Simulation summary

According to r²SCAN, Ca3SeO6 [R-3] has a net spin moment of 0.0 μB per atom.

According to r²SCAN, TaNb2Au [No. 40] (remark: the magnetic order is undecided) has a net spin moment of 0.1 μB per atom.

Experimentally, CdZn3Se4 (alloy, F-43m) has a band gap of 2.46 eV (film, 15 K, photoluminescence). At the r2SCAN+rVV10 level, CdZn3Se4 [No. 215] shows a computed VBM–CBM gap of 1.6 eV.

At the r²SCAN level, a (02-21) slab of PuNi3-type YIr3 shows a surface energy γ of 2.2 J m⁻².

At the HSE level, Hg3TeS2 [No. 5] shows a computed VBM–CBM gap of 1.4 eV.

According to a learned potential, on slabs that it relaxed and DFT didn't, La2Ni5B4 [No. 12] has a Wulff-averaged surface energy from slabs optimized by a machine learning interatomic potential without DFT relaxation of 1.90 J m⁻², a percentage area of the dominant form in the equilibrium habit, from slabs optimised with a machine-learned interatomic potential and not DFT of 24 %, a Wulff shape flatness (MLIP-relaxed slabs, no DFT relaxation) of 1.148, a Wulff shape elongation (MLIP-relaxed slabs, no DFT relaxation) of 1.07 and an ECS sphericity from MLFF-relaxed slabs without DFT relaxation of 0.94.

According to QSGW with the vertex, AgMg2GaSe4 [No. 121] has a QP energy gap at the vertex-corrected QSGW level of 3.24 eV and a minimum direct band gap from QSGW with vertex corrections of 3.24 eV.

According to r²SCAN, the neutral point defect Vac_Mn in Mn3Pd5 [No. 65] (Mn-rich) has a formation enthalpy of 2.4 eV.

At the r2SCAN, against HSE06's band edges level, the point defect Cu_Mg in MgZn3Se4 [No. 215] shows a donor CTL below the CB minimum of 2.27 eV, an acceptor level above the VBM of 0.99 eV and a distance of the deepest charge transition level from the closer band edge of 0.99 eV.

At the r²SCAN level, a (14-50) slab of Mn4Co3 [No. 148] (remark: on (14−50), next to Mn) shows an Ea(H2O(g) dissociative adsorption, r2SCAN) of 0.13 eV, a dissociation barrier of adsorbed H2O (r2SCAN) of 0.64 eV and a r2SCAN saddle-point energy for H2O dissociation of 0.13 eV.

According to HSE06+D3, Hg2ZnTe3 [No. 9] has a net spin moment of 0.0 μB per atom.

According to LDA, CuSn2Sb3 [No. 9] (compare: mixture) has a volume in the local-density approximation of 30.28 Å³ per atom and an E_f (LDA) of 0.070 eV per atom.

At the r²SCAN level, the (010) surface of MoPt2Si3 [Pmc21] (slab: large) shows an E_ads of CO (r2SCAN) of -1.275 eV.

As measured, BaBi2O6 (P-31m) has an optical gap of 2.6 eV (diffuse reflectance). At the r2SCANh level, BaBi2O6 [P-31m] shows a computed VBM–CBM gap of 2.8 eV.

Experiment gives CdSe0.8Te0.2 (alloy, P63mc) a band gap of 1.56 eV (film, optical absorption). At the G0W0 with spin-orbit coupling level, Cd5TeSe4 [No. 160] shows a computed VBM–CBM gap of 0.8 eV.

According to the study of adsorption in HSE06 (starting from r2SCAN+rVV10's structures), a (0001) slab of 1T-zirconium disulfide (remark: at this coverage) has a HSE06 ΔE_ads(H) of 0.96 eV.

According to r²SCAN, a (-213) slab of Mn3MoS6 [No. 2] (remark: on (−213), next to Mn and S) has an Ea(H2(g) dissociative adsorption, r2SCAN) of 0.764 eV, a r2SCAN dissociative adsorption energy of H2 (adjacent fragments) of 0.53 eV and a r2SCAN saddle-point energy for H2 dissociation of 0.76 eV.

According to RPBE, a (11-20) slab of dinickel germanide [No. 194] (slab: large) has an energy of nitrogen adsorption with the revised Perdew–Burke–Ernzerhof (RPBE) functional of 1.00 eV, an energy of oxygen adsorption with the revised Perdew–Burke–Ernzerhof (RPBE) functional of 0.62 eV and a RPBE adsorption energy difference E_ads(N) − E_ads(O) of 0.378 eV.

According to r2SCAN+rVV10, Cs2Cd2Te2S [No. 12] has a heat of formation of -1.0 eV per atom.

At the r²SCAN level, Gd2MgO4 [No. 62] shows a lowest energy change on exchanging the positions of two dissimilar atoms of -0.11 eV.

At the HSE level, Sr5Bi2O2 [No. 123] shows a heat of formation of -1.8 eV per atom.

At the r2SCAN, against HSE06's band edges level, Ir on Hf's site in Sc4Hf3O12 [P-1] shows a donor CTL below the CB minimum of 3.75 eV, an acceptor level above the VBM of 2.97 eV and a distance of the deepest charge transition level from the closer band edge of 2.97 eV.

At the r2SCAN+rVV10 level, the (010) surface of AgInS2 [Pna21] shows a VBM depth below vacuum of 6.0 eV.

According to r²SCAN, a (210) slab of Ti2MnOs [No. 225] has a surface energy γ of 2.5 J m⁻².

According to r²SCAN, a (321) slab of W4Mo [No. 87] has an electron work function of 4.2 eV.

At the r²SCAN level, Na3B5O8S [No. 14] shows a single-particle level of the hole polaron measured from the VBM of 2.26 eV and an EST (hole) of 0.88 eV.

According to r²SCAN, Mn2Fe3Al4 [I4/mmm] has a max. atomic moment of 2.93 Bohr magnetons, a net magnetization of 0.00 T, an absolute spin polarisation at the Fermi level of 0.00 % and an E(lowest non-FM order) − E(FM) of -93 meV per magnetic atom.

At the r²SCAN level, interstitial F in MnNi4 [I4/m] shows a binding energy (BE) of one additional F atom of -0.38 eV, a relaxation volume Ω_rel of an interstitial fluorine atom of 15.5 Å^3 and a change in total magnetic moment of the cell on adding one F atom of 1.07 Bohr magnetons.

At the r²SCAN level, a (107) slab of Ta3W2 [No. 139] shows a surface energy γ of 3.0 J m⁻².

According to r²SCAN, Sr2CaRh [No. 63] has a mass per unit volume of 3.75 g cm⁻³, an energy relative to the most stable decomposition products of 36 meV atom⁻¹, a cohesive energy per atom of 2.98 eV per atom and a total DOS at the Fermi energy of 0.61 per eV per atom.

At the r²SCAN level, MnFeCo2 [No. 225] shows a heat of formation of -0.2 eV per atom.

According to r²SCAN, the (110) surface of Ca3NCl3 [I4132] has a surface energy γ of 0.4 J m⁻².